First-principles data

## CdF$_{8}$Mg$_{3}$ (#65), +1.5% uniaxial strain along [100]
DFT-PBEsol results
mean electron mass: 0.56 m_e

## CCrTi (#156)
MACE-MPA-0 (machine-learned potential) results
lowest optical phonon at the zone centre (negative if imaginary): 183.3 cm⁻¹

## STe$_{4}$Zn$_{5}$ (#160)
DFT-PBEsol results
volume: 26.2 Å³/atom

## BHg$_{3}$N$_{3}$ (#123)
DFT-PBEsol results
lowest optical phonon at the zone centre (negative if imaginary): 22.86 cm⁻¹

## VSnSe2S2 (P3m1), -4.5% uniaxial strain along [1-100], other dimensions held
PBE+D3(BJ) results
mean distance to the nearest neighbour: 2.478 Å
shortest distance from V to its first shell of neighbours: 2.353 Å
longest distance from V to its first shell of neighbours: 2.555 Å

## MoS$_{2}$Se$_{2}$W (#187), -2.4% biaxial strain in the (0001) plane
rev-vdW-DF2 results
lattice constant a: 3.154 Å
lattice constant c: 12.89 Å
density: 7.499 g/cm³
mean distance to the nearest neighbour: 2.463 Å
shortest distance from S to its first shell of neighbours: 2.414 Å
longest distance from S to its first shell of neighbours: 2.414 Å

## Ru$_{7}$Ta$_{5}$Ti$_{2}$ (#123), -0.75% biaxial strain in the (001) plane
PET-OMat-S (machine-learned potential) results
energy relative to the unstrained cell: 1.572 meV/atom
mean in-plane stress, positive in tension: -2.175 GPa

## Co3Si (P63/mmc), no spin
DFT-PBEsol results
lattice constant a: 4.886 Å
lattice constant c: 3.903 Å
density: 8.433 g/cm³
mean distance to the nearest neighbour: 2.407 Å
lab value: Co3Si (P63/mmc): a = 4.98, c = 4.07 Å (powder)

## MoN$_{6}$Nb$_{2}$Ta$_{2}$V (#174)
SevenNet-0 (machine-learned potential) results
energy of formation: -0.74 eV/atom

## FeNiPdPt (#65)
AM05 results
density of states within about 0.2 eV of the Fermi level: 1.049 states/eV per atom
spin polarisation near the Fermi level: -53.23 %
largest spin moment on one atom: 3.085 μB

## CoFeMn$_{2}$ (#25), -1% uniaxial strain along [001]
MACE-MPA-0 (machine-learned potential) results
energy relative to the unstrained cell: 0.935 meV/atom
uniaxial stress, positive in tension: -2.841 GPa

## GeSi (#194)
GFN1-xTB (tight binding) results
bulk modulus: 104 GPa

## CsKF2 (P4/mmm), on the lattice of CsRbF2
DFT-PBE results
lowest optical phonon at the zone centre (negative if imaginary): -60.29 cm⁻¹
mean electronic relative permittivity: 2.085

## PbGe (F-43m)
DFT-PBE results
volume: 33.4 Å³/atom

## BrCsI$_{2}$Sn perovskite (#123)
GW (G0W0 from PBE) results
computed smallest direct gap: 0.641 eV
lab value: BrCsI2Sn (alloy, Pm-3m): band gap = 1.37 eV (film, optical absorption onset)

## zirconium(IV) silicate (#141), -1.5% biaxial strain in the (001) plane
DFT-PBEsol results
strain normal to the (001) plane: 1.044 %